DFT results

HISS gives W2MoVTe8 (Pmm2) a highest spin magnetic moment among all atomic sites of 1.954 μ_B.
AM05 predicts that Cr substituting for V in VP2O7 (P21) (1 in 4) has a calculated largest energy gap near the Fermi level of 1.265 eV and a calculated highest occupied to lowest unoccupied eigenvalue gap of 0.000 eV.
HSE predicts that the neutral oxygen interstitial in V5P3N (P6_3/mcm) (calculated in a cell of 36 atoms) has a density of states N(E) averaged over approximately EF ± 0.4 eV of 0.566 states/eV per atom.
HSE predicts that a neutral native bromine interstitial in KAs4O6Br (P6/mmm) (calculated in a cell of 36 atoms) has a maximum displacement of a host atom from its unrelaxed position of 1.269 Å.
PET-MAD-S 1.6 (machine-learned potential) predicts that the Fr2ThI6(10-10) surface (P-3m1) (21.8 Å thin film) has a surface energy γ of 0.1 J/m2.
rVV10 gives Cu substituting for Ta (site 2 of 2) in TaSe3 (P21/m) (1 in 8) a density of states N(E) averaged over approximately EF ± 0.4 eV of 0.252 states/eV per atom.
r²SCAN predicts that LiInS2 (Pna2_1) has an atomic volume of 23 Å³ per atom. In experiments on it, the volume is 22.43 Å³/atom (diffraction).
r²SCAN+SOC predicts that substitutional tantalum on the zirconium site (next to 2 Ni and 10 Si) in Zr2NiSi3 (Fmmm) (1-in-8 replacement) has a density of states N(E) averaged over approximately EF ± 0.4 eV of 0.274 states/eV per atom.
r²SCAN+rVV10 predicts that a neutral zirconium monovacancy in Zr2IrCo (R-3m) (32-atom supercell, referenced to the pure elements) (remark: doubtful: it includes the strain energy of another functional's geometry) has a formation enthalpy of 3.1 eV.
r²SCAN gives Mg2InBi (P4/mmm) a length of lattice vector a of 4.865 Å and a lattice constant c of 4.210 Å.
GGA-PBEsol predicts that a neutral strontium monovacancy in Sr3PtGa3Ge2 (P31m) (27-atom supercell, referenced to the pure elements) (remark: doubtful: this method may have relaxed the cell to another structure than the given one) has a formation enthalpy of 3.0 eV.
r²SCAN predicts that CoPtNi2Al4 (P4mm) has a magnetic moment of 0.1 μB/atom.
DFT-LDA predicts that the (11-20) surface of KNaCd2Sb2 (P-3m1) (9.6 Å film) has an electron affinity (EA) of 3.5 eV.
GGA-PBEsol predicts that Sc2Fe2CSn2 (C2/m) has a magnetic moment of 0.2 μB/atom.
HSE gives the Ti4CuGaN2(11-20) surface (P-6m2) (4.4 Å thin film) a calculated band gap of 0.0 eV.
PET-OMat-S (machine-learned potential) predicts that HfZr3Ti4Pd4 (I4mm) has an atomic volume of 18 Å³ per atom.
HSE predicts that the Zn2HfO4(010) surface (Pbam) (14.4 Å thin film) has a calculated smallest valence-to-conduction band gap at the same k-point of 4.517 eV.
GGA-PBEsol gives the Ag3Cu4(100) surface (I4/mmm) (7.1 Å thin film) an E_vac − EF of 4.4 eV.
SevenNet-l3i5 (machine-learned potential) gives SrYO4 (C2/m) a VRH shear modulus G of 27.54 GPa, a Hill-averaged Young's modulus of 72.74 GPa, a maximum zone-centre vibrational frequency of the computational cell of 1051 cm^-1, a polycrystalline Poisson's ratio ν (Hill average) of 0.321, a vL (polycrystal) of 4.900 km s⁻¹ and a speed of sound (shear waves, polycrystal) of 2.518 km s⁻¹.
HSE predicts that the (001) surface of Ti2NbSi6 (C222) (19.7 Å film) has a density of states N(E) averaged over approximately EF ± 0.2 eV of 0.337 states/eV per atom.
PET-OMat-S (machine-learned potential) predicts that Mg2Hg2STe3 (Pm) has a formation energy per atom of -0.5 eV/atom.
GGA-PBEsol gives RbCaVCl6 (P312) a highest spin magnetic moment among all atomic sites of 1.840 μ_B.
MACE-MPA-0 (machine-learned potential) gives substitutional iron on the chromium site (site 3 of 3) in Cr5MnRh6 (Cmmm) (1-in-15 replacement) (remark: not the ground state) a substitution energy of 0.0 eV.
WC gives the Na4SnSe4(001) surface (P-42_1c) (3.6 Å thin film) a calculated smallest valence-to-conduction band gap at the same k-point of 1.870 eV.